MoN2Zr (P4/mmm) by RPBE → average DOS within approximately ±0.2 eV of the Fermi level 0.661 states/eV per atom, avg. Fermi velocity v_F 4.700 10⁵ m/s
HfFeGe (P-62m) by PBE → average DOS within approximately ±0.2 eV of the Fermi level 0.570 states/eV per atom
Cr3Pt (P63/mmc) by revTPSS → average DOS within approximately ±0.2 eV of the Fermi level 1.175 states/eV per atom
CoFe (R-3m) by PBE → average DOS within approximately ±0.2 eV of the Fermi level 1.094 states/eV per atom, avg. Fermi velocity v_F 2.868 10⁵ m/s, spin polarisation of the electronic states near the Fermi level -64.70 %, maximum local spin moment 2.525 μB, energy difference ΔE with respect to the Cmmm phase 34.35 meV/atom [expt.: CoFe (CuZn type, Pm-3m): ordered moment 3 μB (for Fe, ordered state)]
Nb2O6SnSr (P4/mmm) by vdW-DF-C09 → average DOS within approximately ±0.2 eV of the Fermi level 0.340 states/eV per atom
BiS4V (P2/m), uniaxially strained by +1.5% along [010], zero transverse strain by LDA (remark: doubtful: the average over energy may be far from the value at the Fermi level itself, and can even change the other way) → average DOS within approximately ±0.2 eV of the Fermi level 0.369 states/eV per atom
MoW2 (P-3m1), (0001)-plane biaxial strain: -1.5% by revPBE → average DOS within approximately ±0.2 eV of the Fermi level 0.490 states/eV per atom, avg. Fermi velocity v_F 8.084 10⁵ m/s
L12 Pd3Ti, in the TiZn3 lattice by PBEsol (remark: doubtful) → average DOS within approximately ±0.2 eV of the Fermi level 0.315 states/eV per atom, avg. Fermi velocity v_F 2.569 10⁵ m/s
ordered InAs0.5Sb0.5 (P-4m2) by r2SCAN → average DOS within approximately ±0.2 eV of the Fermi level 0.397 states/eV per atom, avg. Fermi velocity v_F 9.979 10⁵ m/s
stannite Cu2MnSnS4 (I-42m) by LDA → average DOS within approximately ±0.2 eV of the Fermi level 0.294 states/eV per atom, spin polarisation of the electronic states near the Fermi level 20.62 %, maximum local spin moment 3.724 μB [expt.: ordered moment 4.28 μB (single crystal, for Mn, 2 K, single-crystal neutron diffraction)]
ScY (R-3m) by r2SCAN → average DOS within approximately ±0.2 eV of the Fermi level 1.678 states/eV per atom, avg. Fermi velocity v_F 2.760 10⁵ m/s
ordered Fe2Sb0.5As0.5 (P4mm), (110)-plane biaxial strain: -3.6% by r2SCAN+rVV10 → average DOS within approximately ±0.2 eV of the Fermi level 0.647 states/eV per atom, spin polarisation of the electronic states near the Fermi level -28.60 %, maximum local spin moment 2.719 μB
BiO6Pb2Ta (P4/mmm) by LAK → average DOS within approximately ±0.2 eV of the Fermi level 0.158 states/eV per atom
S3SeSnTa, 2D sheet, under an in-plane biaxial strain of +2% by LDA → average DOS within approximately ±0.2 eV of the Fermi level 0.364 states/eV per atom, strain energy 6.819 meV/atom, average in-plane stress σ_2D (+ tensile, − compressive) 1.394 N/m
Nb2O6SrTa (Amm2), (100)-plane biaxial strain: -1% by r2SCAN → average DOS within approximately ±0.2 eV of the Fermi level 0.272 states/eV per atom, strain energy 3.782 meV/atom, average in-plane normal stress (+ tensile, − compressive) -4.692 GPa
Ga4P (P-43m) by PBE → average DOS within approximately ±0.2 eV of the Fermi level 0.364 states/eV per atom